NiGa in Cmcm
functional: HSE06
calculated band-gap energy: 0.00 eV

PbB2Se2S2 in C2
functional: SCAN
remark: doubtful: it includes the strain energy of another functional's geometry
E_f: -0.42 eV per atom

CoPt in Pmma
functional: PBEsol
E_f: -0.07 eV per atom
measured: CoPt (P4/mmm): formation enthalpy -25 kJ/mol, or -0.13 eV/atom (thermochemical compilation)

Si3GeSn2 in P3m1
functional: MACE-MPA-0 (machine-learned potential)
K_0: 67 GPa